Computed values

According to DFT-HSE06, B₈P₃As₄Sb in Pm, no. 6 has a cell volume per atom of 13 Å³ per atom.
At the r²SCAN+D3(BJ) level, HfZrSnTe₆ in P312, no. 149 shows a cell volume per atom of 32 Å³ per atom.
At the r²SCAN+D4 level, Ca₃N₂ in C2/m, no. 12 shows a cell volume per atom of 17 Å³ per atom.
According to DFT-HSE06, Hg2STe in P3m1 has a cell volume per atom of 31 Å³ per atom.
At the DFT-HSE06 level, Mg2NiCu3 in R-3m shows a cell volume per atom of 14 Å³ per atom.
At the DFT-r2SCAN level, InAlP₂ in P-4m2, no. 115 (+3% biaxial strain in the (100) plane) shows a cell volume per atom of 24 Å³ per atom.
According to DFT-r2SCAN, TaNbGe in Fmmm (+2% uniaxial strain along [001]) has a cell volume per atom of 17 Å³ per atom.
At the DFT-PBEsol level, K₂Sr₂AsP in P-4m2, no. 115 shows a cell volume per atom of 34 Å³ per atom.
According to DFT-PBEsol, Zn2SnSiAs4 in I-4 has a cell volume per atom of 23 Å³ per atom.
At the DFT-PBEsol level, Ag₂Zn₃Al in R-3m, no. 166 shows a cell volume per atom of 15 Å³ per atom.
At the rMS-RPBEl level, 1T-PtTe₂ shows a cell volume per atom of 25 Å³ per atom. In experiments on it, the volume is 24.43 Å³/atom (diffraction).
At the DFT-PBEsol level, Ta₃NbW₄ in Cmmm, no. 65 shows a cell volume per atom of 16 Å³ per atom.